Simulation summary

cubic VO / r2SCANh / cell volume per atom: 10 Å³ per atom; vs experiment: volume = 8.74 Å³/atom (diffraction)
wolframite-type TaInO4 / revPBE+D3 / cell volume per atom: 12 Å³ per atom; vs experiment: volume = 11.98 Å³/atom (diffraction)
ErAG (Al5Er3O12) / BEEF-vdW / cell volume per atom: 11 Å³ per atom; vs experiment: volume = 10.72 Å³/atom (102 K, diffraction)
Bi4GeTe7 [No. 164] / RPBE (remark: it relaxed far from the starting structure) / cell volume per atom: 43 Å³ per atom